formula & symmetry & case & method & remark & result & experimental value \\
\hline
TaLaCa2O6 & I4/m, #87 & - & RPBE & doubtful: it includes the strain energy of another functional's geometry & formation energy -3.01 eV/atom & - \\
CoF2 & P42/mnm & -3.6% biaxial strain in the (001) plane, other dimensions held & r²SCAN & - & largest spin moment on one atom 2.726 μB; energy relative to the unstrained cell 27.22 meV/atom; mean in-plane stress, positive in tension -10.60 GPa & unstrained CoF2 (P42/mnm): ordered moment 2.57 μB (for Co, at a low temperature) \\